Computed values

1. Cs2Ge2Cl3Br3 (P-4m2): PET-OMAD-S (machine-learned potential) energy of formation -1.31 eV per atom
2. Ca2MgH4Sb2O10 (P-1): MACE-MPA-0 (machine-learned potential) energy of formation -1.94 eV per atom
3. wurtzite InAs: DFT-PBE (remark: without LO-TO splitting) top optical phonon 201 cm⁻¹ [experiment: InAs (P63mc): highest zone-centre phonon = 217.2 cm⁻¹ (nanostructure, 78 K, Raman scattering)]
4. InAlO3 (R3c): DFT-PBE lowest optical phonon at the zone centre (negative if imaginary) 140.1 cm⁻¹
5. AuHO (Aem2): PBE+D3(BJ) (remark: doubtful: the gap is so narrow that the bands may be inverted) mean electron mass 0.71 electron masses
6. Al4AsN3 (P-43m): DFT-PBE (remark: doubtful) Vickers hardness (empirical estimate) 10.01 GPa, longitudinal speed of sound in a polycrystal 8.070 km/s, transverse speed of sound in a polycrystal 4.346 km/s, elastic Debye temperature 609.6 K
7. Hf2ZrS3Se3 (P3m1), +1.5% biaxial strain in the (0001) plane: r2SCAN+D3(BJ) strain normal to the (0001) plane -0.742 %
8. BaSrTi2O6 (R3m), biaxially strained by +2% in the (0001) plane: HSEsol computed smallest direct gap 3.638 eV [experiment: BaSrTi2O6 (alloy, Pm-3m): smallest direct gap = 3.96 eV (film, optical transmittance)]
9. TmZrSb (I4/mmm), +3.6% uniaxial strain along [110]: DFT-PBEsol lattice constant a 4.350 Å, lattice constant c 16.13 Å, density 8.319 g/cm³, mean distance to the nearest neighbour 3.053 Å, shortest distance from Tm to its first shell of neighbours 3.087 Å, longest distance from Tm to its first shell of neighbours 3.192 Å [experiment: unstrained TmZrSb (I4/mmm): a = 4.174 Å (powder X-ray diffraction)]
10. Ga3AlO6 (R3): GFN1-xTB (tight binding) volume 10.3 Å³ per atom
11. BAlNP (R3m), -1% biaxial strain in the (0001) plane: SevenNet-l3i5 (machine-learned potential) energy relative to the unstrained cell 2.391 meV/atom, mean in-plane stress, positive in tension -3.373 GPa
12. wurtzite InP: HSE06@PBE computed band gap 1.14 eV [experiment: InP (P63mc): band gap = 1.42 eV (nanostructure, 300 K, photoluminescence)]
13. KLaZr2O6 (P4/mmm), constrained to the KLaTi2O6 lattice: DFT-PBEsol computed band gap 3.01 eV
14. Ag2Li2Ta3NbO12 (R3), biaxially strained by +1.6% in the (0001) plane: DFT-PBEsol computed smallest direct gap 2.101 eV
15. Sn3Si4C5Ge2 (Cm): SCAN density of states within about 0.4 eV of the Fermi level 0.172 states/eV per atom
16. ZrHfSiO6 (P2), external pressure of 1 GPa: PET-MAD-S 1.6 (machine-learned potential) volume 20.4 Å³ per atom
17. MgGe2ZrO5 (P3m1), +0.75% biaxial strain in the (0001) plane: DFT (LDA) (remark: doubtful) mean electron mass 0.71 electron masses
18. PtCu2Ga2 (R3m): PET-OMat-S (machine-learned potential) shear modulus (Hill average) 25.02 GPa, Young's modulus (Hill average) 70.04 GPa, elastic constant C11 139.3 GPa, elastic constant C12 106.3 GPa, elastic constant C13 90.57 GPa, elastic constant C33 200.8 GPa
19. LaMnGa2 (P4/mmm): MACE-MPA-0 (machine-learned potential) volume 20.2 Å³ per atom
20. In3AlGa2P6 (P31m), biaxially strained by -2% in the (0001) plane: DFT-PBEsol (remark: doubtful) static permittivity 12.4
21. wurtzite GaAs: GFN1-xTB (tight binding) transverse speed of sound in a polycrystal 2.456 km/s, elastic Debye temperature 281.9 K [experiment: GaAs (F-43m): transverse speed of sound = 3.35 km/s (300 K); GaAs (cubic, F-43m): Debye temperature = 344 K]
22. Lu12FeNi2Al2 (I4/mmm): DFT-PBE lattice constant a 9.342 Å, lattice constant c 9.333 Å
23. CsRbFe4As4 (C2/m), spin polarisation off: DFT-PBE density of states within about 0.2 eV of the Fermi level 1.088 states/eV per atom
24. WPtS4 (P2/m): rVV10 density of states within about 0.2 eV of the Fermi level 0.489 states/eV per atom
25. La3GdO4Br4 (P4mm): PBE+U volume 24.2 Å³ per atom
26. SnAg2Cu (Fm-3m), external pressure of 12 GPa: DFT-PBE (remark: doubtful) mean Fermi velocity 12.14 10⁵ m/s
27. Si11GeN16 (P1): DFT-PBEsol energy of formation -1.17 eV per atom
28. beta-Y2Si2O7, +0.5% [010] uniaxial strain: DFT-PBEsol volume 12.9 Å³ per atom [experiment: unstrained Y2Si2O7 (C2/m): volume = 12.92 Å³/atom (280 K, diffraction)]
29. Bi4SeS5, isolated sheet: r2SCAN+D3(BJ) (remark: doubtful) ionization potential 6.68 eV
30. GaAlN2 (P-6m2): MACE-MPA-0 (machine-learned potential) energy of formation -0.78 eV per atom
31. In6VGe2O9 (I4/mmm): DFT-r2SCAN largest spin moment on one atom 2.410 μB
32. CdGeCO (P3m1): RPBE (remark: doubtful: it includes the strain energy of another functional's geometry) energy of formation 0.47 eV per atom